Computed values

SevenNet-0 (machine-learned potential) predicts that RuNi7 (Fm-3m) has a V/N of 11.3 Å3/atom.
optB88-vdW predicts that CaPt3P (I4mm) has a V/N of 17.9 Å3/atom.
PET-OMat-S (machine-learned potential) predicts that NaRhTe2 (R3m) has a V/N of 26.2 Å3/atom.
DFT (r2SCAN) gives Sc2S3 (C2/m) a V/N of 21.3 Å3/atom.
r2SCAN+rVV10 gives NiAs-type TiSe ((11-20)-plane biaxial strain: -2%) a V/N of 16.7 Å3/atom. Experiment gives unstrained TiSe (P63/mmc) a volume of 17.06 Å³/atom (diffraction).
PET-MAD-S 1.6 (machine-learned potential) predicts that TaNbGe2Si2 (Amm2) has a V/N of 15.3 Å3/atom.
PET-OMat-S (machine-learned potential) gives RbAgCl2 (P4/nmm) a V/N of 31.2 Å3/atom.
PET-OMat-S (machine-learned potential) gives AlBAs2 (P-4m2) a V/N of 18.5 Å3/atom.